Calculated properties

VFeCoNi (Pmmm), at the lattice parameters of VRuCoNi by PBEsol+DMFT -> largest long-lived d-shell local moment in the paramagnetic state 0.969 μ_B, largest instantaneous d-electron local moment 2.011 μ_B, effective mass enhancement 1.990
ZrPd₃ (Pm3̄m), at the lattice parameters of YPd₃ by r²SCAN (remark: doubtful: differences from other cells or methods may come from unequal k-meshes, smearings or other settings) -> bulk modulus 129 GPa
ZrMnIrGe (F4̄3m) by MS2 -> E_form -0.51 eV/atom
Sc₃In₃TiSe₈ (R3̄m) by optB88-vdW (remark: doubtful: it includes the strain energy of another functional's geometry) -> E_form -1.22 eV/atom
Tl₂LiMnH₆ (P3̄m1), at the lattice parameters of Cs₂LiMnH₆ by r2SCAN+rVV10 -> density of electronic states g(E) within roughly 0.2 eV on either side of the Fermi level 0.252 states/eV per atom, DOS spin polarization near EF -74.01 %, maximum local spin moment 1.861 μ_B, atomic orbital magnetic moment (most magnetic element) -0.011 μ_B
Co2Fe3Ni2 (R3m), on the lattice of Co2Pd3Ni2 by GGA-PBEsol -> net spin moment 1.82 Bohr magnetons per atom
Li₂TeS₄ (I4̄2m) by vdW-DF2 -> me* 1.35 m_e
Ca5Ag4Al (P4/mmm) by r²SCAN -> E_form -0.26 eV/atom
H₈NC₃Cl (P2₁/c), uniaxially strained by +1.2% along [010] by GGA-PBEsol -> orientationally averaged effective hole mass (harmonic average) 2.879 m_e, E_strained − E_unstrained 0.049 meV per atom, stress along the uniaxial loading direction (positive for tension) 0.131 GPa
Cu₂CaGeTe₄ (Aem2) by MACE-MPA-0 (machine-learned potential) -> E_form -0.40 eV/atom
K₄NiPdTe₄ (C2/m) by LDA (remark: doubtful: it includes the strain energy of another functional's geometry) -> E_form -0.72 eV/atom
Be2Mg3SSe4 (I-4m2) by r²SCAN -> elastic tensor component C33 100.7 GPa, elastic tensor component C44 27.57 GPa, polycrystalline Poisson's ratio ν (Hill average) 0.318, speed of sound (longitudinal, polycrystalline) 5.374 km/s, transverse elastic wave velocity in the polycrystal 2.776 km/s, Debye temperature from elastic wave velocities 332.2 K
Ti₂Zr₂O (P4/mmm) by GGA-PBEsol (remark: without LO-TO splitting) -> highest optical phonon frequency at Γ 613 1/cm
MoAu2 (P6/mmm) by EAM (force field) -> softest optical mode frequency at q = 0 (negative if unstable) 11.21 1/cm
CdCr₂VO₆ (R3) by GGA-PBEsol (remark: without LO-TO splitting) -> highest optical phonon frequency at Γ 591 1/cm
EuS2 (P21/c) by GGA-PBEsol -> calculated density 5.862 g/cm^3, mean NN distance 2.556 Å, lattice parameter along the a axis 8.076 Å, b lattice parameter 3.923 Å, cell length c 7.729 Å, β angle of the conventional unit cell 90.21 deg; vs experimental value: a = 7.944 Å (single crystal, 293 K, single-crystal X-ray diffraction, on the paper's own axes)
TiAsSe₄ (P2/m), at the lattice parameters of TiAsS₄ by WC -> density of electronic states g(E) within roughly 0.2 eV on either side of the Fermi level 0.418 states/eV per atom
Fe₂Co₃PtNi₂ (Pmm2) by r²SCAN -> speed of sound (longitudinal, polycrystalline) 5.484 km/s, transverse elastic wave velocity in the polycrystal 2.791 km/s, Debye temperature from elastic wave velocities 410.4 K
Hf₂ZrSe₃Te₃ (P3m1) by rev-vdW-DF2 -> computed bandgap 0.00 eV
In2Ga5As5Sb2 (R3m) by PBEsol+D3(BJ) -> computed bandgap 0.00 eV
TiVF₆ (I4/mmm) by r²SCAN -> net spin moment 0.00 Bohr magnetons per atom
I₂Br (C2), uniaxially strained by +0.5% along [100] by SOGGA -> computed direct band gap 1.520 eV
AuCuO (P21/m) by HSEsol -> computed direct band gap 1.442 eV
Sb₂InSn (P4/mmm), biaxial ε∥ = -3%, (001) plane by PBEsol+D3(BJ)-ATM+SOC (remark: doubtful) -> E_strained − E_unstrained 30.68 meV per atom